Simulation summary

compound, space group, case, experimental value, method, remark, result
Ge-IV, -, -, -, DFT (PBE), -, D(E) averaged from about 0.2 eV below to about 0.2 eV above EF 0.196 states/eV per atom
In, I41/amd, -, -, DFT (PBEsol), without LO-TO splitting, highest Γ-point phonon frequency 119 cm⁻¹
NiCuZn2, Pmmm, -, -, DFT (PBE), -, cell parameter a 2.698 Å; length of lattice vector b 3.424 Å; c lattice constant 5.434 Å; density 8.370 g cm⁻³; average nearest-neighbor distance 2.557 Å; minimum first-shell coordination distance d_min of Cu 2.591 Å
CuBiNCl, R3m, -, -, DFT (LDA), -, computed band gap Eg 0.26 eV
SnCSi2O8, C2, under biaxial strain of -1.5% in the (010) plane, -, PBE+D3(BJ), -, electron effective mass 0.65 m_0
rammelsbergite (NiAs2), -, under biaxial strain of -0.8% in the (001) plane, "NiAs2 (Pnnm): a = 4.758, b = 5.795, c = 3.545 Å (diffraction, on the paper's own axes); unstrained NiAs2 (marcasite, Pnnm): density 7.09 g/cm³ (298 K)", DFT (r2SCAN), -, cell parameter a 4.711 Å; length of lattice vector b 5.723 Å; c lattice constant 3.584 Å; density 7.168 g cm⁻³; average nearest-neighbor distance 2.333 Å; minimum first-shell coordination distance d_min of As 2.333 Å
ordered Hf0.25Zr0.5Ti0.25O2, I-42m, uniaxial [100] strain of +1.5%, -, mBJ, -, harmonic average of the effective mass of holes over crystal directions 1.971 m_0
ordered Ga0.5Al0.5Sb, P3m1, -, -, DFT (LDA), -, harmonic average of the effective mass of holes over crystal directions 0.111 m_0
NbSe2, Pa-3, 3 GPa, -, WC, -, D(E) averaged from about 0.4 eV below to about 0.4 eV above EF 1.034 states/eV per atom
Ge2SbAsS5, P3m1, -, -, rev-vdW-DF2, -, harmonic average of the effective mass of holes over crystal directions 1.124 m_0
α-cristobalite SiO2, P43212, -, "static permittivity 3.81 (cristobalite, ceramic, microwave frequency)", DFT (PBE), -, static relative permittivity 4.0
cuprite (Cu2O), -, "[001], [110] shear strain component = +4.5%", "unstrained Cu2O (cuprite, Pn-3m): hole mass 0.66 m_e (cyclotron resonance)", DFT (PBE), -, harmonic average of the effective mass of holes over crystal directions 0.476 m_0; ΔE vs. the undeformed cell 0.642 meV atom⁻¹; shearing stress (τ) 0.341 GPa
ordered Cd0.5Zn0.5In2O4, F-43m, -, -, DFT (PBEsol), -, electron effective mass 0.16 m_0
Ta2O5, Pmm2, under biaxial strain of +3% in the (001) plane, "unstrained Ta2O5 (Amm2): band gap 4.0 eV (powder, diffuse reflectance)", DFT (PBEsol), -, computed direct band gap 2.338 eV
HfZr2O6, P-3m1, at 4 GPa, -, GW (G0W0@PBE), -, computed direct band gap 5.124 eV
ordered Si1.5Ge0.5C, P3m1, -, -, rev-vdW-DF2, -, D(E) averaged from about 0.4 eV below to about 0.4 eV above EF 0.226 states/eV per atom
CuAu-ordered In0.5Ga0.5Sb, -, "[100], [001] shear strain component = +1.8%", -, DFT (r2SCAN), -, ΔE vs. the undeformed cell 0.964 meV atom⁻¹; shearing stress (τ) 0.570 GPa
BN, P-6m2, under biaxial strain of +4.5% in the (0001) plane, -, DFT (LDA), doubtful, harmonic average of the effective mass of holes over crystal directions 0.943 m_0
ordered Hf0.25Ti0.75O2, P2/m, -, -, LAK, -, computed band gap Eg 2.55 eV
GeZrTi2O8, I-4m2, -, -, SevenNet-0 (machine-learned potential), -, volume 12.1 Å³ per atom
W2C, P-31m, +1.5% biaxial strain in the (0001) plane, -, DFT (r2SCAN), -, strain along the (0001) plane normal -1.499 %
ScGa2In3N6, C2/m, uniaxial [001] strain of +2%, -, DFT (PBEsol), -, harmonic average of the effective mass of holes over crystal directions 0.609 m_0; ΔE vs. the undeformed cell 3.936 meV atom⁻¹; uniaxial stress (tension positive) 5.608 GPa
Sn2CSiO8, C2, "(100) in-plane biaxial strain of +3%, no out-of-plane cell relaxation", -, PET-OMat-S (machine-learned potential), -, ΔE vs. the undeformed cell 4.253 meV atom⁻¹; average in-plane stress (tensile positive) 1.532 GPa
ordered GaP0.2As0.8, I-4, under biaxial strain of +1.5% in the (001) plane, -, DFT (PBE), -, cell parameter a 9.144 Å; c lattice constant 5.625 Å; density 4.797 g cm⁻³; average nearest-neighbor distance 2.455 Å; minimum first-shell coordination distance d_min of As 2.495 Å; longest As bond length in the first coordination shell 2.503 Å
Y3AlO6, Cm, -, -, MACE-MPA-0 (machine-learned potential), -, volume 14.7 Å³ per atom
wurtzite InP, P63mc, -, "InP (P63mc): band gap 1.42 eV (nanostructure, 300 K, photoluminescence)", HSE06@PBE, -, computed direct band gap 1.136 eV
NiBrI, R3m, -1.5% biaxial strain in the (0001) plane, -, MACE-MPA-0+D3(BJ) (machine-learned potential), -, volume 25.2 Å³ per atom
Mg2ZnO3, P-3m1, -, -, mBJ, -, harmonic average of the effective mass of holes over crystal directions 1.404 m_0
FeCoPtNi, Pmmm, -1.6% biaxial strain in the (001) plane, "unstrained Fe0.25Co0.25Ni0.25Pt0.25 (alloy, Fm-3m): saturation moment per atom 1.456 μB (50 K, isothermal magnetization curve)", DFT (PBE), -, magnetic moment 1.38 Bohr magnetons per atom
rock-salt PbTe, Fm-3m, -, band gap 0.3 eV (approximate), DFT (PBE), -, computed band gap Eg 0.83 eV
ScInAlN3, P3m1, "[1-100], [0001] shear strain component = +1.8%", -, DFT (r2SCAN), -, computed band gap Eg 1.37 eV
Rb2Mg2SbBi, P4mm, -, -, DFT (PBE), -, density 4.244 g cm⁻³; average nearest-neighbor distance 3.244 Å; cell parameter a 4.964 Å; c lattice constant 8.737 Å; average of the 9 shortest interatomic distances from the Rb site 3.866 Å